DFT results

r2SCAN+rVV10 gives GeSe (P63mc) a computed min. direct gap of 1.483 eV. Experimentally, GeSe (Pnma) has a smallest direct gap of 1.15 eV (single crystal, room-temperature absorption).
LDA gives ScNbO4 (Cmmm) a computed min. direct gap of 2.103 eV. When ScNbO4 (monoclinic wolframite-type, P2/c) is measured, the band gap is 4.8 eV (powder, UV-vis diffuse reflectance).
B3LYP gives BNbO₄ (Cmmm, orthorhombic) a computed min. direct gap of 2.692 eV.
PBE gives Sc2InN3 (P-3m1) a computed min. direct gap of 2.127 eV.
PBE0 predicts that ceria (CeO₂) has a computed min. direct gap of 4.356 eV. As measured, it has a smallest direct gap of 3.37 eV (fluorite, powder, diffuse reflectance).
LDA predicts that CaMgFeH₆ (F4̄3m, cubic) ((110) plane strained biaxially by -1.5%) has a computed min. direct gap of 1.471 eV.
GW (G₀W₀@PBEsol) gives boron nitride (BN) (P6̄m2, hexagonal) a computed min. direct gap of 6.180 eV. Experimentally, BN (hexagonal (h-BN), P63/mmc) has a smallest direct gap of 6.45 eV (film, doped, 300 K, photocurrent excitation spectroscopy).
GW (G₀W₀@PBEsol) gives cubic perovskite cesium lead iodide a computed min. direct gap of 2.216 eV.
HSE06 gives ordered AlSe₀.₇₅S₀.₂₅ (P3m1, trigonal) ((0001) plane strained biaxially by -0.5%) a computed min. direct gap of 3.195 eV.
mBJ gives KLaTi₂O₆ (Pmm2, orthorhombic) a computed min. direct gap of 3.226 eV.
PBEsol predicts that 2H-silicon carbide (P6₃mc, hexagonal) ((0001)-plane biaxial strain: +1.5%, cell clamped out of plane) has a computed min. direct gap of 3.681 eV. When unstrained SiC (3C, F-43m) is measured, the smallest direct gap is 6.0 eV (298 K).
HSE06 gives InB₃O₆ (C2, monoclinic) (keeping the BiB₃O₆ lattice) a computed min. direct gap of 3.708 eV.